First-principles data

formula & symmetry & system & functional & result & experimental value \\
\hline
HfZrTi2N4 & Pmmm & +2.4% biaxial strain in the (100) plane & GGA-PBEsol & a-axis length 3.062 angstrom; unit-cell parameter b 4.489 angstrom; c-axis length 6.365 angstrom; ρ$_{calc}$ 8.000 g cm⁻³; mean NN distance 2.199 angstrom; minimum first-shell coordination distance d$_{min}$ of Hf 2.183 angstrom & - \\
Cu$_4$CdZnSn$_2$S$_8$ & P-42m & - & GGA-PBEsol & a-axis length 5.448 angstrom; c-axis length 10.82 angstrom; ρ$_{calc}$ 4.785 g cm⁻³; mean NN distance 2.316 angstrom & - \\
InGa$_2$AlO$_6$ & Cm & at 12 GPa & GGA-PBE & a-axis length 10.97 angstrom; unit-cell parameter b 3.011 angstrom; c-axis length 6.459 angstrom; ρ$_{calc}$ 6.101 g cm⁻³; mean NN distance 1.896 angstrom; minimum first-shell coordination distance d$_{min}$ of O 1.801 angstrom & - \\
B1 potassium bromide & - & - & r²SCAN & a-axis length 6.608 angstrom; ρ$_{calc}$ 2.739 g cm⁻³; mean NN distance 3.304 angstrom; minimum first-shell coordination distance d$_{min}$ of K 3.304 angstrom; longest K bond length in the first coordination shell 3.304 angstrom & a = 6.59 Å (298 K), density = 2.75 g/cm³ (rocksalt) \\
Li$_2$Be$_2$CTe & P4mm & - & PBE+D3(BJ) & a-axis length 3.352 angstrom; c-axis length 6.554 angstrom; ρ$_{calc}$ 3.867 g cm⁻³; mean NN distance 2.113 angstrom & - \\
CsKI2 & R-3m & at 2 GPa & GGA-PBEsol & a-axis length 4.904 angstrom; c-axis length 24.84 angstrom; ρ$_{calc}$ 4.100 g cm⁻³; mean NN distance 3.446 angstrom; mean I-site bond distance (CN = 6) 3.512 angstrom & - \\
Sr5Si3 & I4/mcm & +0.5% biaxial strain in the (001) plane & GGA-PBEsol & a-axis length 8.013 angstrom; c-axis length 15.58 angstrom; ρ$_{calc}$ 3.468 g cm⁻³; mean NN distance 3.063 angstrom; minimum first-shell coordination distance d$_{min}$ of Si 2.443 angstrom; longest Si bond length in the first coordination shell 3.393 angstrom & unstrained Sr5Si3 (I4/mcm): a = 8.089, c = 15.733 Å (298 K, diffraction) \\
KScAg4O4 & I-4m2 & at 10 GPa & r²SCAN & a-axis length 5.180 angstrom; c-axis length 10.30 angstrom; ρ$_{calc}$ 6.965 g cm⁻³; mean NN distance 2.078 angstrom; minimum first-shell coordination distance d$_{min}$ of Ag 2.074 angstrom; longest Ag bond length in the first coordination shell 2.142 angstrom & - \\
Fe$_2$PCl & P4mm & +1% uniaxial strain along [110] & rev-vdW-DF2 & a-axis length 3.457 angstrom; c-axis length 5.640 angstrom; ρ$_{calc}$ 4.389 g cm⁻³; mean NN distance 2.312 angstrom; minimum first-shell coordination distance d$_{min}$ of P 2.282 angstrom; longest P bond length in the first coordination shell 2.282 angstrom & - \\
H$_2$NiO$_2$ & P-3m1 & - & rVV10 & a-axis length 3.178 angstrom; c-axis length 4.483 angstrom; ρ$_{calc}$ 3.926 g cm⁻³; mean NN distance 1.201 angstrom & a = 3.131, c = 4.608 Å (theophrastite), density = 3.94 g/cm³ (X-ray) \\
AgFeTi$_2$F$_{11}$ & C2/m & - & PBE+U & a-axis length 9.179 angstrom; unit-cell parameter b 6.742 angstrom; c-axis length 7.509 angstrom; interaxial angle β in the conventional cell 115.9 deg & - \\
WTaSTe$_3$ & P3m1 & - & rev-vdW-DF2 & a-axis length 3.491 angstrom; c-axis length 13.66 angstrom; ρ$_{calc}$ 8.979 g cm⁻³; mean NN distance 2.672 angstrom; minimum first-shell coordination distance d$_{min}$ of S 2.471 angstrom; longest S bond length in the first coordination shell 2.471 angstrom & - \\
B$_2$NP & Pmm2 & - & PBE+D3(BJ) & a-axis length 2.826 angstrom; unit-cell parameter b 6.702 angstrom; c-axis length 5.035 angstrom; ρ$_{calc}$ 2.320 g cm⁻³; mean NN distance 1.557 angstrom & - \\
Co$_4$CuZnS$_8$ & No. 216 & - & GGA-PBE & a-axis length 9.557 angstrom; ρ$_{calc}$ 4.726 g cm⁻³; mean NN distance 2.266 angstrom & - \\
HfSnS$_2$Te$_2$ & P3m1 & +1% biaxial strain in the (0001) plane & PBE+D3(BJ) & a-axis length 3.831 angstrom; c-axis length 12.58 angstrom; ρ$_{calc}$ 6.404 g cm⁻³; mean NN distance 2.698 angstrom; minimum first-shell coordination distance d$_{min}$ of Hf 2.547 angstrom; longest Hf bond length in the first coordination shell 2.547 angstrom & - \\
LaCu$_2$ & P6/mmm & - & GGA-PBEsol & a-axis length 4.279 angstrom; c-axis length 3.741 angstrom; ρ$_{calc}$ 7.445 g cm⁻³; mean NN distance 2.680 angstrom; minimum first-shell coordination distance d$_{min}$ of La 3.099 angstrom; longest La bond length in the first coordination shell 3.099 angstrom & a = 4.345, c = 3.819 Å (diffraction) \\